Hf3NbO (Pm-3m) / DFT (r2SCAN) / formation energy per atom -1.08 eV atom⁻¹
In1 La2 Sb4 (P$\bar{4}$m2) / r2SCAN+rVV10 / formation energy per atom -0.92 eV atom⁻¹
Ga2 Ge1 Si1 Y2 (Amm2) / DFT (r2SCAN) / formation energy per atom -0.64 eV atom⁻¹
Ca3PuTi4O12 (Pm) / r2SCAN+U / formation energy per atom -3.44 eV atom⁻¹
C$_{10}$H$_{24}$GaN$_3$ (P$\bar{1}$) / r2SCAN+rVV10 / formation energy per atom -0.11 eV atom⁻¹
AlSnSe (R-3m) / r2SCAN+rVV10 / formation energy per atom -0.38 eV atom⁻¹
Lu2 Pt1 (Pnma) / DFT (r2SCAN) / formation energy per atom -1.05 eV atom⁻¹
Sr2B2O5 (P-1) / DFT (r2SCAN) / formation energy per atom -3.02 eV atom⁻¹
In6 Pd5 Pt1 (Cmmm) / DFT (r2SCAN) / formation energy per atom -0.56 eV atom⁻¹
CaPu4O12 (C2/m) / r2SCAN+U / formation energy per atom -2.81 eV atom⁻¹
Ce5 Ga2 Ge1 (I4/mcm) / DFT (r2SCAN) / formation energy per atom -0.57 eV atom⁻¹
N1 O1 P1 (Cc) / DFT (r2SCAN) / formation energy per atom -1.26 eV atom⁻¹ [expt.: N1 O1 P1 (alloy, I-42d): formation enthalpy = -371.7 kJ/mol (298 K, high-temperature solution calorimetry in sodium molybdate melt)]
C$_6$H$_5$NS$_4$ (P2$_1$/c) / r2SCAN+rVV10 / formation energy per atom 0.12 eV atom⁻¹
Ba1 P3 Pt3 (Pm$\bar{3}$n) / DFT (r2SCAN) / formation energy per atom -0.86 eV atom⁻¹
La2 Ru1 Si1 (R3m) / r2SCAN+rVV10 / formation energy per atom -0.54 eV atom⁻¹
Li2Fe2Si4O11 (P-1) / r2SCAN+U / formation energy per atom -2.68 eV atom⁻¹